[r2SCAN meta-GGA] Mo2CoS4 (C2/m), (100) surface, 11.3 Å film: computed band gap Eg = 0.00 eV
[DFT-LDA] AuSn4(1 1 0) surface (Ccce), slab thickness = 5.7 Å: computed band gap Eg = 0.00 eV
[DFT (PBEsol)] MoSi2W (P-3m1): computed band gap Eg = 0.00 eV
[r2SCAN+rVV10] Ag2Ni3Sn2(0 1 0) surface (Cm), slab thickness = 8.0 Å: computed band gap Eg = 0.00 eV
[DFT (PBE)] Al2PSb (R3m), (11-20) surface, 8.3 Å film: computed band gap Eg = 0.94 eV
[WC] PdSiTi(1 1 0) surface (F-43m), slab thickness = 8.2 Å (remark: doubtful: the gap is so narrow that the bands may be crossed or inverted): computed band gap Eg = 0.14 eV
[optB88-vdW] beta-NaFeO2-type lithium thiogallate(0 1 0) surface, slab thickness = 3.9 Å: computed band gap Eg = 3.03 eV; vs expt.: bulk LiGaS2 (Pna21): band gap 3.93 eV (300 K, optical absorption)
[DFT (PBE)] RuIr (P-6m2), (11-20) surface, 9.5 Å film: computed band gap Eg = 0.00 eV
[vdW-DF-cx] NbMn, (010) film, about 11 Å thick ({110} on the underlying cubic axes), with Ti for the outermost Mn: computed band gap Eg = 0.00 eV
[PBEsol+D3(BJ)] CdHgTe2(11-20) surface (P3m1), slab thickness = 9.2 Å: computed band gap Eg = 1.17 eV
[DFT (PBEsol)] sodium perrhenate (NaReO4) (I41/a): computed band gap Eg = 3.50 eV
[HSE06@PBE] thallium gallium telluride (TlGaTe2) (I4/mcm), (1 0 1) surface plane, slab thickness = 7.9 Å: computed band gap Eg = 1.30 eV; vs expt.: bulk TlGaTe2 (I4/mcm): band gap 1.2 eV (indirect)
[HSE06@PBE] BaO4Sr (Pmn21): computed band gap Eg = 4.37 eV
[r2SCAN meta-GGA] Al3GaInSb5 (Cm): computed band gap Eg = 1.05 eV
[GW (G0W0 from PBE)] BaCl2 (P-62m): computed band gap Eg = 6.73 eV
[MS2] In3O6Sc (R3): computed band gap Eg = 2.40 eV
[GW (G0W0 from PBE)] Cs2SnBr3Cl3 (Fmm2): computed band gap Eg = 3.88 eV
[revTPSS] 1T-platinum diselenide (P-3m1): computed band gap Eg = 0.00 eV; vs expt.: PtSe2 (1T, P-3m1): band gap 0.62 eV (film, bilayer, scanning tunneling spectroscopy)
[WC] AsGa3Sb2(1 0 0) surface (Imm2), slab thickness = 4.2 Å: computed band gap Eg = 1.20 eV
[HSE06 hybrid DFT] BiSbSnTe4, 2D form: computed band gap Eg = 0.88 eV
[HSE06@PBE] rutile HfO2 (P42/mnm), (001) surface, 6.4 Å film: computed band gap Eg = 5.84 eV; vs expt.: bulk HfO2 (phase not stated): band gap 5.68 eV (approximate value)
[r2SCAN+D3(BJ)] Hf4Se10Zr (C2/m), 2D form, 1 monolayer: computed band gap Eg = 0.91 eV
[DFT (PBEsol)] AsCa2P5 (Cm): computed band gap Eg = 0.00 eV
[DFT-LDA] AgCu2Al3 (P2/m), (110) surface, 7.1 Å film: computed band gap Eg = 0.00 eV